Crystal	Symmetry	Case	Method	Remark	Result	expt.
CuPt-ordered In0.5Al0.5P (11-20)	R3m	8.1 Å film	HSE06@PBE	-	electron affinity χ 3.77 eV	-
CuBiO3	R-3c	-	DFT (r2SCAN)	-	electronic DOS in a window of about ±0.4 eV centered on the Fermi energy 0.542 states/eV per atom	-
LaCu2Sn2	P4/nmm	-	DFT (PBE)	-	ΔE_f -0.47 eV/atom	-
monoclinic zirconium(IV) oxide	-	-	DFT (PBE)	doubtful: it includes the strain energy of another functional's geometry	ΔE_f -3.43 eV/atom	formation enthalpy = -1100.6 kJ/mol (baddeleyite)
stannic sulfide (001)	Fd-3m	10.4 Å film	DFT (PBEsol)	-	electron affinity χ 5.11 eV	SnS2 (2H polytype, hexagonal layered, P-3m1): electron affinity = 4.16 eV (single crystal, (001) face, 300 K, IPES and XPS secondary electron cut-off)
ordered Mg0.5Zn0.5O	P3m1	neutral Li interstitial, 32-atom cell, from the pure elements	DFT (PBE)	-	ΔE_f 0.34 eV	-
Hf3CN2	P6322	-	LAK	-	electronic DOS in a window of about ±0.4 eV centered on the Fermi energy 0.244 states/eV per atom	-
ordered In0.5Ga1.5O3	Cm	-	DFT (PBEsol)	-	average distance between Ga and its 4 nearest neighbours 1.901 Å	-
Hf2TiC3 (001)	Immm	9.6 Å film	DFT (PBEsol)	-	E_vac − E_F 3.34 eV	-
Ti2CN	R-3m	P at the N position, 25% P	DFT (r2SCAN)	-	electronic DOS in a window of about ±0.4 eV centered on the Fermi energy 0.333 states/eV per atom	-
RuCuAl4	P4/mmm	neutral B interstitial, 24-atom cell	DFT (PBEsol)	-	electronic DOS in a window of about ±0.4 eV centered on the Fermi energy 0.351 states/eV per atom	-
SnGe4Si	P3m1	Sb at the Sn position, 1 in 4	DFT (PBE)	doubtful: it includes the strain energy of another functional's geometry	energy of substitution 0.40 eV	-
diamond cubic elemental silicon	Fd-3m	-	hybrid DFT (HSE06)	-	calculated lowest direct band-gap energy E_dir 3.331 eV	smallest direct gap = 3.5 eV (approximate value)
nickel monotelluride	R-3m	-	DFT (r2SCAN)	-	calculated band gap 0.00 eV	-
CoNiSi4 (11-20)	R-3m	5.7 Å film	DFT (PBEsol)	-	mean nearest-neighbour distance 2.291 Å; z_max − z_min of the slab's atomic positions 3.825 Å; minimum distance between any two atoms 2.274 Å	-
CSi7	R3m	(11-20) surface, 3.7 Å film	PET-OMat-S (machine-learned potential)	-	E_surf 0.84 J/m2	-